Crystal; expt.; Theory; B0 [GPa]
stibnite Sb₂S₃; bulk modulus 27.2 GPa (300 K, synchrotron powder XRD); r2SCAN, Reuss's bound, as under hydrostatic pressure; 16